Simulation summary

Ag7Al in P-1, No. 2, neutral V_Ag (site 3 of 4), 24-atom cell, Ag-rich
functional: HSE06
remark: doubtful: it includes the strain energy of another functional's geometry
defect formation enthalpy ΔHf: 0.73 eV

Co2CuAl2 in R-3m
functional: GGA-PBEsol
electronic density of states near the Fermi level (within about 0.4 eV): 0.994 states/eV per atom
near-EF spin polarization: -39.36 %
maximum site-projected spin moment: 0.926 μB

Ta5Pt in C2/m, No. 12
functional: r2SCAN+SOC
electronic density of states near the Fermi level (within about 0.2 eV): 0.604 states/eV per atom

CaCoSi(100) surface in P4/nmm, No. 129, 9.7 Å film
functional: GGA-PBEsol
γ_surf: 1.41 J m-2

LaCuIn2 in Cmcm, No. 63
functional: PET-OMat-S (machine-learned potential)
wavenumber of the lowest-lying optical phonon at the Brillouin zone centre (negative if imaginary): 57.11 cm-1

Zr2TiNi(110) surface in P4mm, No. 99, 8.7 Å film
functional: LDA
electronic density of states near the Fermi level (within about 0.2 eV): 1.226 states/eV per atom

CsKNiC4N4 in C2/c, neutral N vacancy (site 1 of 2), 44-atom cell, from the pure elements
functional: SevenNet-l3i5+D3(BJ) (machine-learned potential)
defect formation enthalpy ΔHf: 4.12 eV

Sr2AuZn4Sn3 in P-4m2, neutral Sr vacancy, 30-atom cell, from the pure elements
functional: r²SCAN
defect formation enthalpy ΔHf: 3.07 eV

MnPd6Bi in P4/mmm, No. 123, Pt_Pd (next to 2 Bi, 2 Mn and 8 Pd), 1 in 24
functional: HSEsol
electronic density of states near the Fermi level (within about 0.4 eV): 0.432 states/eV per atom
near-EF spin polarization: -11.07 %
total magnetic moment per cell: 19.64 μB
maximum site-projected spin moment: 4.484 μB

CdGa4Sb4Se in Cm, No. 8, Te_Sb (site 2 of 4), 1 in 12
functional: WC
computed HOMO-LUMO energy gap ΔEHL: 0.000 eV

Y4Ag2InGa in R-3m
functional: LDA
electronic density of states near the Fermi level (within about 0.4 eV): 0.801 states/eV per atom

Sc5GaTe4(100) surface in I4/m, No. 87, 9.1 Å film
functional: r²SCAN
E_vac − EF: 3.29 eV

ReO3-type calcium hexafluorozirconate(001) surface, 8.5 Å film
functional: r²SCAN
valence band maximum below the vacuum level: 10.18 eV

AuCu2GaTe4 in I-42m, neutral Au interstitial, 32-atom cell, from the pure elements
functional: MACE-MPA-0 (machine-learned potential)
defect formation enthalpy ΔHf: 0.26 eV

HgAsP in R3m, No. 160
functional: MACE-MPA-0+D3(BJ) (machine-learned potential)
V/N: 25.2 A^3/atom

CaMgAuIn in C2/m
functional: GGA-PBEsol
V/N: 23.3 A^3/atom

MgY3O in R-3m, No. 166
functional: HSE06
electronic density of states near the Fermi level (within about 0.4 eV): 0.456 states/eV per atom

GdO2(010) surface in C2/m, No. 12, 3.9 Å film
functional: HISS
maximum site-projected spin moment: 6.883 μB

MnGa12(001) surface in Im-3, No. 204, 7.5 Å film
functional: MACE-MPA-0 (machine-learned potential)
γ_surf: 0.54 J m-2

Zn3Mo2O9 in P21/m
functional: HSE06
lattice parameter a: 7.837 angstrom
b-axis length: 7.132 angstrom
c: 8.466 angstrom
expt.: a = 7.757, b = 7.132, c = 8.37 Å (diffraction, on the paper's own axes)

In3Au2Sb3P2 in C2/m, No. 12
functional: r²SCAN
electronic density of states near the Fermi level (within about 0.4 eV): 0.448 states/eV per atom

Zr2PdAl in P4/mmm
functional: GGA-PBEsol
electronic density of states near the Fermi level (within about 0.2 eV): 0.674 states/eV per atom
modulus of rigidity (Hill average): 56.45 GPa
Hill Young's modulus EH: 147.4 GPa
second-order elastic constant C11: 174.2 GPa
second-order elastic constant C12: 85.51 GPa
second-order elastic constant C13: 106.9 GPa

gallium monoxide(010) surface in Immm, No. 71, 4.0 Å film
functional: GGA-PBEsol
conduction band minimum below the vacuum level: 3.12 eV

K2Na2SSe in P4mm, No. 99, As_S, 1 in 4
functional: GGA-PBEsol
total magnetic moment per cell: 1 μB

ScTaRuFe in F-43m, Nb substituting for Ta, 1 in 8
functional: r²SCAN
substitution energy E_sub: 0.27 eV

TiMo3Se6Te2 in Imm2, No. 44, P_Se (next to 3 Mo), 1 in 12
functional: r2SCAN+D3(BJ)
lattice parameter a: 3.405 angstrom
b-axis length: 26.22 angstrom
c: 5.914 angstrom
average distance from the dopant site to its 3 nearest neighbors: 2.361 angstrom
atomic volume change ΔΩ/Ω0: -0.137 %

MnCo8 in I4/mmm
functional: MEAM (force field)
second-order elastic constant C44: 99.93 GPa
Poisson's ratio (Voigt–Reuss–Hill average): 0.316
polycrystalline longitudinal elastic wave velocity vl: 5.856 km/s
vt (polycrystal): 3.037 km/s
Debye temperature from elastic constants: 453.6 K

Ca2Au6Sb in P-3m1, (10-10) surface, 22.0 Å film
functional: SevenNet-l3i5 (machine-learned potential)
γ_surf: 0.61 J m-2

Rh2Zn4GeSi(11-20) surface in P-6m2, No. 187, 4.1 Å film
functional: HSE06
computed energy gap: 0.00 eV

Sc2Ru3Sn in P-3m1, No. 164
functional: HSE06
electronic density of states near the Fermi level (within about 0.4 eV): 0.456 states/eV per atom

TiAl2Cu2 in R-3m, No. 166
functional: LDA (VWN)
remark: doubtful: it includes the strain energy of another functional's geometry
formation energy referenced to the I4/m phases of TiCu4 and TiAl4: -21.47 meV atom⁻¹

Y3Cu9Al2 in C2/m, No. 12
functional: r²SCAN
lattice parameter a: 13.25 angstrom
b-axis length: 8.531 angstrom
c: 4.159 angstrom